Computed values

Mg2Y in I4/mmm
functional: optB88-vdW
enthalpy of formation: -0.07 eV atom⁻¹
experiment: Mg2Y (P63/mmc): formation enthalpy = -42.61 kJ/mol, or -0.1472 eV/atom (calorimetry)

tetragonal CdSTe4Zn4 in I-4, no. 82
functional: TASK
computed E_gap: 2.41 eV

Ga3AlPAs3 in Amm2, -0.75% biaxial strain in the (001) plane
functional: HSE06 hybrid DFT
longest Ga bond length in the first coordination shell: 2.459 Å
(001) out-of-plane strain: 0.654 %

Hf2TiSe3Te3 in P3m1, +1.5% uniaxial strain along [11-20]
functional: rVV10
remark: without LO-TO splitting
highest Γ-point phonon frequency: 242 cm^-1

cubic Cd6O8Zr in Fm-3m, no. 225
functional: GGA-PBEsol
longitudinal sound velocity v_l (polycrystalline): 5.048 km/s
v_t (polycrystal): 2.459 km/s
Debye temperature (elastic): 342.9 K

rhombohedral IrKS2 in R3m, no. 160, -1.5% uniaxial strain parallel to [0001]
functional: GGA-PBEsol
elastic strain energy: 1.343 meV per atom
tension-positive uniaxial stress: -1.280 GPa

tetragonal lead(IV) sulfide in I4/mcm, no. 140, +3.6% uniaxial strain parallel to [100]
functional: PET-OMAD-S (machine-learned potential)
elastic strain energy: 3.983 meV per atom
tension-positive uniaxial stress: 1.530 GPa

La2In3Ge in Pmm2
functional: r2SCAN meta-GGA
remark: doubtful
density of electronic states g(E) within roughly 0.2 eV on either side of the Fermi level: 0.422 states/eV per atom